Computed values

[SevenNet-l3i5 (machine-learned potential)] Ni3P2 in P-4m2, +3% uniaxial strain along [100]: volume = 12.3 Å³ per atom
[SevenNet-l3i5 (machine-learned potential)] L12 TaCo3 in Pm-3m, no. 221: volume = 12.1 Å³ per atom [expt.: volume = 12.36 Å³/atom (diffraction)]